DFT results

r2SCAN meta-GGA run on half-Heusler MgCuSb, (110) surface plane finished: E_surf = 0.8 J m-2
r²SCAN+DMFT at 600 K with a fixed double counting, paramagnetic, with an assumed rate for phonons run on Sc2Fe3Ga (R-3m) finished: ρ(T = 600 K) calculated within DMFT = 107 uOhm cm
r²SCAN+rVV10, Reuss's bound at 300 K run on α-GeTe (R3m) finished: r2SCAN+rVV10 bulk modulus (Reuss average) at 300 K = 31.0 GPa [experimental value: bulk modulus 49.9 GPa]
r2SCAN meta-GGA run on Mg3ZnSe4 (P-43m) finished: lattice thermal conductivity along the most conductive direction at 300 K (BTE, r2SCAN) = 16.21 W/m·K
r2SCAN meta-GGA run on stillwellite-type NdSiBO5 (P3_1) finished: r2SCAN-BTE κl ∥ a at 300 K = 3.78 W/m·K, r2SCAN lattice thermal conductivity κL in the b direction at 300 K from the phonon Boltzmann equation = 3.78 W/m·K, lattice thermal conductivity along [001] at 300 K obtained by solving the BTE with r2SCAN force constants = 6.12 W/m·K, Λ50 at 300 K (phonon BTE, r2SCAN) = 51.7 nm, Tr(κL)/3 of the isotopically pure material at 300 K (BTE, r2SCAN functional) = 4.61 W/m·K, Γ_4ph/Γ_total of heat-carrying phonons at 300 K (r2SCAN, BTE) = 5.1 %
r2SCAN meta-GGA run on Cs2K2OI2 (I4/mmm) finished: cell volume per atom = 40 Å3/atom
HSE06 hybrid DFT run on magnesium tetraboride (Pnma), temperature: 300 finished: HSE06 lattice thermal conductivity κ_lat in the c direction at 300 K from the phonon Boltzmann equation = 13.93 W/m·K
Boltzmann equation in r²SCAN run on Na5YO4 (Pbca), temperature: 300 finished: isotropic average of the lattice thermal conductivity tensor at 300 K (Boltzmann transport, r2SCAN meta-GGA) = 2.42 W/m·K, 300 K lattice thermal conductivity (LTC) in the lowest-κ direction from r2SCAN Boltzmann transport calculations = 2.29 W/m·K, highest-to-lowest directional ratio of lattice thermal conductivity κl at 300 K obtained by solving the BTE with r2SCAN force constants = 1.10, mode-averaged phonon linewidth normalized by frequency at 300 K with the r2SCAN meta-GGA = 3.6 %, relative coherence contribution to the lattice thermal conductivity at 300 K (BTE, r2SCAN) = 25.66 %
r2SCAN meta-GGA run on ScAlCO (P6_3mc) finished: cell volume per atom = 12 Å3/atom [experimental value: ScAlCO (R-3m): volume 11.55 Å³/atom (293 K, diffraction)]
isotropic Eliashberg theory in r²SCAN run on Pd2AgGa (P4/mmm) finished: r2SCAN-based critical temperature within the isotropic Migdal–Eliashberg formalism = 0.0 K
r2SCAN meta-GGA run on Sm2RhCu (P2_1/m), (10-1) surface plane finished: workfunction = 3.1 eV
r2SCAN meta-GGA run on Nb3Ir (Pm-3n) finished: K0 = 234 GPa
r2SCAN meta-GGA run on monoclinic zinc tungstate finished: heat of formation = -2.1 eV/atom [experimental value: formation enthalpy -1231 kJ/mol (298 K, Kubaschewski's thermochemical tables)]
r2SCAN meta-GGA run on Ti5Au2C3 (R-3m) finished: K0 = 182 GPa
r2SCAN meta-GGA run on ScHf2Ga3 (Amm2) finished: shear modulus G = 71 GPa, elastic modulus (E) = 176 GPa
r²SCAN's bands fitted to HSE06's (with spin-orbit coupling) run on ordered In0.5Ga1.5O3 (R3), temperature: 900, bands: hse06, carriers: electrons, doping: 19 finished: HSE06+SOC band gap of the bands used = 3.94 eV
r2SCAN meta-GGA run on SrCaCoN2 (C2/m) finished: Λ50 at 300 K (phonon BTE, r2SCAN) = 33.6 nm, Γ_4ph/Γ_total of heat-carrying phonons at 300 K (r2SCAN, BTE) = 5.3 %
derived from AMSET without the carriers' screening of phonons (r²SCAN's bands fitted to HSE06's, with spin-orbit coupling), and from the phonons' Boltzmann equation (r²SCAN) run on LiSiS2 (P2/m) finished: figure of merit zT at 600 K and optimal electron doping, with κl scaled from its 300 K value = 0.271
HSE06 hybrid DFT run on sodium orthoniobate (C2/m) finished: computed energy gap = 5.7 eV
Boltzmann equation in r²SCAN+rVV10 run on CdGa4Sb4Se (R3m) finished: relative coherence contribution to the lattice thermal conductivity at 300 K (BTE, r2SCAN) = 0.80 %, highest-to-lowest directional ratio of lattice thermal conductivity κl at 300 K obtained by solving the BTE with r2SCAN force constants = 1.66, 300 K lattice thermal conductivity (LTC) in the lowest-κ direction from r2SCAN Boltzmann transport calculations = 7.74 W/m·K, mean phonon Γ/ω at 300 K (r2SCAN BTE) = 0.92 %, mean phonon thermal conductivity κph at 300 K calculated using r2SCAN with van der Waals corrections = 11.13 W/m·K
Boltzmann equation in the hybrid HSE06 run on MgCd2Te3 (Imm2), temperature: 300 finished: orientationally averaged κph at T = 300 K from the BTE with HSE06 force constants = 5.52 W/m·K, lattice contribution to the thermal conductivity at 300 K, minimized over direction (Boltzmann equation, HSE06 hybrid functional) = 5.15 W/m·K, ratio of maximum to minimum directional lattice thermal conductivity at 300 K from the Boltzmann transport equation with HSE06 = 1.14, phonon ⟨Γ/ω⟩ at 300 K (HSE06, BTE) = 1.41 %, off-diagonal share of the lattice thermal conductivity at 300 K in an HSE06 BTE calculation = 1.16 %
r2SCAN meta-GGA run on Ca4Zn2N (I4_1/amd) finished: heat of formation = -0.5 eV/atom
Boltzmann equation in PET-MAD, on a structure that the potential relaxed and DFT didn't run on copper zinc silicon sulfide (I-42m), temperature: 300 finished: mean phonon thermal conductivity κph at 300 K from the Peierls-Boltzmann equation with a learned interatomic potential = 5.06 W/m·K, κph at 300 K along the most thermally conductive direction, from the BTE using a machine learning potential (MLP) = 5.26 W/m·K, lowest directional lattice thermal conductivity at 300 K from the Boltzmann transport equation with a machine-learning interatomic potential = 4.66 W/m·K, lattice thermal conductivity anisotropy ratio κ_max/κ_min at 300 K (BTE, machine-learned potential) = 1.13, Tr(κL)/3 of the isotope-pure crystal at 300 K from the phonon Boltzmann equation with an ML interatomic potential = 5.11 W/m·K, mean relative phonon linewidth at 300 K (BTE, machine-learning potential) = 3.17 %
an optimally tuned hybrid with spin-orbit coupling run on Li2PbSiS4 (I-42m) finished: computed energy gap = 2.5 eV [experimental value: band gap 2.51 eV (tetragonal)]
Ziman's formula (on r²SCAN's electron-phonon coupling, with PBEsol's spin-orbit correction) run on Ca4Pd5PtP6 (Immm) finished: phonon-limited TCR at 300 K (r2SCAN, including any SOC correction) = 0.366 % per K
r2SCAN meta-GGA run on Aurivillius-phase Bi2W2O9 (Pbcn) finished: K0 = 68 GPa
GGA-PBEsol run on Sc7Ge2Te2 (Imm2) finished: PBEsol orientation-averaged coefficient of linear thermal expansion α at 300 K in the full quasiharmonic approximation = 13.3 ppm/°C, fraction of the positive expansion contribution compensated by NTE modes (mode Grüneisen parameter γi < 0) at 300 K, calculated with PBEsol = 0.00 %
r²SCAN with spin-orbit coupling run on Lu2CI2 (R-3m) finished: signed inversion gap at the r2SCAN level (positive if normal, negative if inverted) = 1.25 eV
strained cells' stresses (r²SCAN) run on Cu2MgSiTe4 (I-42m) finished: longitudinal elastic constant cl (input to AMSET) = 83 GPa
rev-vdW-DF2 run on zirconium silicon telluride (P4/nmm) finished: calculated density = 6.28 g/cc, energy relative to competing phases = -48 meV atom⁻¹, DOS at the Fermi level = 0.16 per eV per atom [experimental value: density 6.309 g/cm³ (tetragonal, X-ray density from lattice parameters)]
r2SCAN meta-GGA run on Ta3CoAl2C (Fd-3m) finished: cell volume per atom = 14 Å3/atom
r2SCAN meta-GGA run on fergusonite yttrium niobate (C2/c) finished: frequency of the highest optical mode at q = 0 neglecting LO–TO splitting = 811 cm-1, Raman scattering efficiency of the strongest peak in the 120–400 cm⁻¹ range = 264.9 10⁻⁹ per cm and steradian, integrated intensity of the strongest Raman peak between 120 and 400 cm⁻¹ relative to the whole spectrum = 21 %, combined scattering efficiency of all Raman peaks from 120 to 400 cm⁻¹ (longitudinal optical phonons omitted) = 751.2 10⁻⁹ per cm and steradian [experimental value: highest zone-centre phonon 815 cm⁻¹ (M fergusonite (monoclinic), powder, Raman-active modes only, Raman spectroscopy)]